DFT results

Crystal  Symmetry  Case  lab value  Functional  Atomic volume [Å³/atom]
Rb2Ti(BO3)2  R-3m  spin polarisation off  -  r²SCAN+rVV10  13
GdCrB4  Cmmm  -  -  r²SCAN  10
Sc2V7O10  P-1  -  -  r²SCAN+U  11
Bi2Te2BrCl  Pm  -  -  r²SCAN+D3  34
KEuW2O6  Fm-3m  -  -  r²SCAN  12
LiBaF3  Pm-3m  -  -  r²SCAN  13
ordered ReTe0.5Se1.5  P-1  -  -  optB86b-vdW  22
CaY5CoI10  P1  -  -  r²SCAN+U+rVV10  37
chalcopyrite magnesium silicon nitride  I-42d  -  -  r²SCAN  11
Ti3Co  Pm-3n  -  -  GGA-PBE  15
ZnMoTeO6  P2_12_12  -  volume = 13.16 Å³/atom (293 K, diffraction)  r²SCAN+rVV10  13
RbCo2F6  Imma  -  -  r²SCAN+U  15